Calculated properties

1. magnesium vanadium oxide Mg3VO4 in Cmmm: PBEsol (remark: not the ground state) magnetic moment per atom 0.4 μB/atom
2. Ag2GeTe4Zn in I-42m: BEEF-vdW enthalpy of formation -0.2 eV atom⁻¹
3. ordered Mg0.5Cd0.5S in R3m, +0.75% biaxial strain parallel to (0001): WC calculated direct gap Eg,dir 1.750 eV
4. gold fluoride AuF2 in Cmce: BEEF-vdW (remark: doubtful: it relaxed to a cell whose proportions differ from the given one's by over 8%; without LO-TO splitting) maximum zone-center phonon frequency (no LO-TO splitting) 438 1/cm
5. Ta-V-Mo-Ru compound TaVMoRu in P4mm, +0.5% biaxial strain parallel to (100): PBEsol DOS within ~0.2 eV of EF 0.468 states/eV per atom, average Fermi velocity 3.714 10⁵ m/s, energy relative to the unstrained structure 1.158 meV per atom, average of the two in-plane principal stresses (tension taken as positive) 2.474 GPa
6. gamma′-GaSe in R-3m, at 3 GPa: r²SCAN0 calculated band gap 2.4 eV; vs observed: GaSe (ε) at ambient pressure: band gap 2.0 eV (298 K, direct)
7. cadmium beryllium selenide CdBeSe2 in I-42d: PBEsol (remark: without LO-TO splitting) maximum zone-center phonon frequency (no LO-TO splitting) 503 1/cm
8. Mg-Al-In compound MgAlIn2 in I-4m2: r2SCAN calculated band gap 0.0 eV
9. sodium yttrium scandium sulfide Na2YScS4 in P2/m: PBEsol (remark: doubtful) effective mass of electrons 0.62 m0
10. Sr2SnO4 in Pbam, on the lattice of Ca2SnO4: DD-RSH-CAM calculated direct gap Eg,dir 6.415 eV; vs observed: unstrained Sr2SnO4 (Cmce): optical gap 4.6 eV (roughly, at an unstated temperature, by optical absorption)
11. ordered BaTe0.75S0.25 in Pm-3m: HSE12 volume per atom 41 Å^3/atom
12. BaCaO6SeSr in F-43m: LDA volume per atom 13 Å^3/atom
13. Ag3CdIn2Pd3Pt3 in Cmm2: r2SCAN DOS within ~0.4 eV of EF 0.269 states/eV per atom, Voigt–Reuss–Hill shear modulus 46.53 GPa, E_VRH 126.3 GPa, Poisson's ratio (Hill) 0.357, longitudinal wave velocity of the polycrystalline aggregate 4.011 km/s, polycrystalline transverse sound velocity 1.889 km/s
14. RbAgF2 in R-3m: AFQMC E_coh 3.288 eV atom⁻¹
15. Co2NiP6Si3 in C2, +2.4% equibiaxial strain in (010), other strain components zero: r2SCAN (remark: without LO-TO splitting) maximum zone-center phonon frequency (no LO-TO splitting) 495 1/cm
16. yttrium indium oxide YInO3 in P63/mmc: r²SCAN+rVV10 calculated band gap 2.6 eV; vs observed: YInO3 (P63cm): band gap 3.8 eV (powder, diffuse reflectance edge)
17. Mo2SiGe3 in Amm2: r2SCAN DOS within ~0.2 eV of EF 0.113 states/eV per atom, polarization-averaged intraband plasma energy 2.083 eV, direction-averaged ρλ 64.54 10⁻¹⁶ Ω m²
18. H2HfSe in R-3m: rev-vdW-DF2 volume per atom 13 Å^3/atom
19. silver gallium germanide AgGa2Ge in P4/mmm: r2SCAN (remark: doubtful: it relaxed to a cell whose proportions differ from the given one's by over 8%) direction-averaged ρλ 8.069 10⁻¹⁶ Ω m², basal-plane ρλ 8.480 10⁻¹⁶ Ω m², c-axis resistivity–mean free path product 7.356 10⁻¹⁶ Ω m², Poisson's ratio (Hill) 0.470, longitudinal wave velocity of the polycrystalline aggregate 3.272 km/s, polycrystalline transverse sound velocity 0.772 km/s
20. Bi2S2Se in R-3m: mBJ effective mass of electrons 0.26 m0
21. potassium mercury aluminum sulfide KHg2AlS4 in I222: r²SCAN+D3(BJ)+SOC volume per atom 25 Å^3/atom
22. molybdenum silicide MoSi2 in P4/mmm: SevenNet-l3i5 (machine-learned potential) volume per atom 16 Å^3/atom; vs observed: MoSi2 (I4/mmm): volume 13.42 Å³/atom (diffraction)
23. AlAsB3P3 in Amm2, external pressure of 1.5 GPa: OFR2 volume per atom 14 Å^3/atom
24. zirconium titanium nickel silicide ZrTi2Ni3Si3 in P3m1: SCAN+rVV10 direction-averaged hole mass mh (harmonic mean) 1.014 m0